Simulation summary

GGA-PBEsol gives SnSi2Ge3 (I-4m2) (+1% uniaxial deformation along [001]) an average volume per atom of 23.6 Å3/atom. N12 predicts that Be2Au (Fd-3m) has an average volume per atom of 10.9 Å3/atom. r²SCAN predicts that LiBaScSb2 (I-4m2) has an average volume per atom of 30.4 Å3/atom. r2SCAN+SOC predicts that dithallium telluride (P-3m1) has an average volume per atom of 35.7 Å3/atom. In experiments on Tl2Te (C2/c), the volume is 32.68 Å³/atom (293 K, diffraction). MACE-MPA-0 (machine-learned potential) gives Ce4Mn4SiGe3 (I4mm) (P = 5 GPa) an average volume per atom of 18.1 Å3/atom. SCAN+rVV10 predicts that HAlS2 (R3m) has an average volume per atom of 16.6 Å3/atom. B3LYP gives MgK2ZnF6 (Fm-3m) an average volume per atom of 13.4 Å3/atom. GGA-PBEsol predicts that W2Ta2C3 (C2/m) has an average volume per atom of 11.6 Å3/atom. GGA-PBEsol predicts that ZrSn2SiO8 (Cmm2) has an average volume per atom of 11.2 Å3/atom. non-SCC DFTB (tight binding) gives silicon dioxide (C2) (-0.8% (010) biaxial strain) an average volume per atom of 14.0 Å3/atom. Experimentally, unstrained SiO2 (P3221) has a volume of 12.56 Å³/atom (298 K, diffraction). rev-vdW-DF2 predicts that CaH2S2 (P-3m1) has an average volume per atom of 19.1 Å3/atom. vdW-DF3-opt1 gives Na3Nb2BiO9 (P-3m1) an average volume per atom of 12.9 Å3/atom. rev-vdW-DF2 predicts that Te2Se (R3m) has an average volume per atom of 30.9 Å3/atom. LDA predicts that Ta3Cu (Cmmm) has an average volume per atom of 15.8 Å3/atom. PET-OMat-S (machine-learned potential) gives Y3InN (Pm-3m) (+1.5% (001) biaxial strain) an average volume per atom of 22.9 Å3/atom. r2SCAN+rVV10 gives InGa2Te2Se (Cm) (+3% (001) biaxial strain) an average volume per atom of 31.9 Å3/atom. SCAN+rVV10 predicts that barium telluride (R3m) has an average volume per atom of 43.5 Å3/atom. In the lab, BaTe (Fm-3m) shows a volume of 42.62 Å³/atom (diffraction). GGA-PBEsol predicts that Sn3Si7 (I-4m2) (P = 1 GPa) has an average volume per atom of 23.4 Å3/atom. r²SCAN gives Sr2MgAl3 (Cm) an average volume per atom of 26.9 Å3/atom. In the lab, Sr2MgAl3 (P63/mmc) shows a volume of 29.69 Å³/atom (293 K, diffraction). SG4 predicts that MgHg3S2Te2 (Pm) (+1.6% (001) biaxial strain) has an average volume per atom of 29.5 Å3/atom. GGA-PBEsol gives LiCu2Ni (P4/mmm) an average volume per atom of 11.0 Å3/atom. r²SCAN predicts that zinc telluride has an average volume per atom of 28.5 Å3/atom. In experiments on it, the volume is 28.22 Å³/atom (diffraction). GGA-PBEsol predicts that Rb2PtO2 (Immm) has an average volume per atom of 17.8 Å3/atom. GGA-PBEsol predicts that SrCaF4 (P4/nmm) (m/n superlattice, m = 2, n = 2) has an average volume per atom of 14.6 Å3/atom. rSCAN predicts that Sc3GeSe2 (Immm) (+3% uniaxial deformation along [100]) has an average volume per atom of 20.9 Å3/atom. r2SCAN+D3(BJ) predicts that Ba6ZrO8 (Fm-3m) has an average volume per atom of 20.6 Å3/atom. PET-OMat-S (machine-learned potential) gives Pb2Hg2Zn3Te7 (R3m) an average volume per atom of 36.4 Å3/atom. PET-MAD-S 1.6 (machine-learned potential) predicts that Sc2S2Se (Immm) has an average volume per atom of 22.9 Å3/atom. HISS+SOC gives RbBa2O6At (R-3) an average volume per atom of 18.2 Å3/atom. AM05 predicts that Al2Se5 (I4/m) (+1% uniaxial strain along [100]) has an average volume per atom of 24.7 Å3/atom. BEEF-vdW gives IrRh (R-3m) an average volume per atom of 14.4 Å3/atom. AM05 predicts that Ga2AlIn2Sb5 (R3m) has an average volume per atom of 31.4 Å3/atom.